| Formula | Space group | Case | Theory | Remark | Magnetic moment [μB per atom] | observed |
|---|---|---|---|---|---|---|
| CuNi | Pmmn, #59 | - | MVS | - | 0.30 | - |
| cubic perovskite FeSrO3 | - | uniaxially strained by +3% along [001] | r2SCAN+rVV10 | - | 0.79 | unstrained FeSrO3 (Pm-3m): saturation moment per atom 0.7 μB (in a saturating field, 4 K, pulsed-field magnetization along [111]) |
| NiPtCoMn | Pmmm, #47 | -1.5% biaxial strain parallel to (001) | DFT-LDA | - | 1.19 | - |
| MnHg4Se2Te3 | Imm2, #44 | - | r2SCAN+rVV10 | not the ground state | 0.50 | - |
| V2Ni5Pd | I4/mmm | - | DFT (PBEsol) | - | 0.27 | - |
| Co3Ir3CrV | P-6m2, #187 | - | PBEsol+SOC | doubtful: the run may have ended in a false, metastable or unconverged electronic or spin state | 0.03 | - |
| Co4GeSi | P4/mmm | on the lattice of Pt4GeSi | AM05 | - | 0.54 | - |
| GaCo7 | Fm-3m, #225 | - | DFT-LDA | - | 1.21 | - |
| V2HfS4Se2 | P-3m1, #164 | - | vdW-DF2 | - | 0.23 | - |
| VO2(R) | - | +1.5% biaxial strain parallel to (110) | rev-vdW-DF2 | - | 0.33 | - |
| Cu2AgNi2Pd | Cmmm, #65 | - | rMS-RPBEl | - | 0.21 | - |
| FeAgSb | P4/nmm, #129 | - | DFT (PBEsol) | - | 0.77 | - |
| AlCoIrTa | R3m, #160 | - | HISS | - | 0.00 | - |
| VZnF6 | P312, #149 | - | r2SCAN meta-GGA | - | 0.12 | - |
| FeSc3O | Pm-3m, #221 | - | DFT (PBEsol) | - | 0.23 | - |
| Ni2CoPt6Mg3 | C2/m, #12 | - | r2SCAN meta-GGA | doubtful | 0.38 | - |
| Mn5Sc | F-43m, #216 | - | DFT-LDA | not the ground state | 0.00 | - |
| Ga4Co3Mn | P4/mmm, #123 | uniaxially strained by +3% along [001] | optB86b-vdW | - | 0.32 | - |
| Al4Zn2PdNiEu2 | Amm2, #38 | - | HSE06 hybrid DFT | - | 1.44 | - |
| GdSiO | C2/m | - | SCAN+rVV10 | - | 0.00 | - |
| NiPt2Mg | Cmmm, #65 | - | r2SCAN+rVV10 | - | 0.27 | - |
| Hf3VCN3 | I4mm | - | TPSS | not the ground state | 0.24 | - |
| D019 Mn3Ge | - | -2.25% [0001] uniaxial strain, lateral dimensions fixed | DFT (PBEsol) | - | 1.06 | unstrained Mn3Ge (D0_22, I4/mmm): saturation moment per atom 0.23 μB (298 K, composition Mn3.4Ge) |
| FeRh2In | R-3m | - | PBEsol+SOC | not the ground state | 0.00 | - |
| Au5Cr | Pmmm, #47 | - | r2SCAN meta-GGA | - | 0.00 | - |
| BaOsAsO6 | P312 | - | r2SCAN meta-GGA | not the ground state; doubtful: two programs disagree under PBEsol | 0.33 | - |
| AlFe6Ge | P4/mmm, #123 | - | r2SCAN meta-GGA | - | 1.85 | - |
| Ga3Co4Ge | P4/mmm, #123 | uniaxially strained by +1% along [110] | AM05 | - | 0.19 | - |
| Cd3RuFe2 | P4/mmm, #123 | - | PBEsol+SOC | - | 0.95 | - |
| MnLaSi2 | Cmcm, #63 | - | DFT (PBEsol) | - | 0.46 | net moment 0.45 μB/atom (extrapolated to infinite field, at 4.2 K, by magnetic measurements, on a polycrystal) |
| spinel PbFe2O4 | - | - | WC | not the ground state | 1.28 | - |
| Ru3Si | Fm-3m, #225 | - | r2SCAN+SOC | - | 0.76 | - |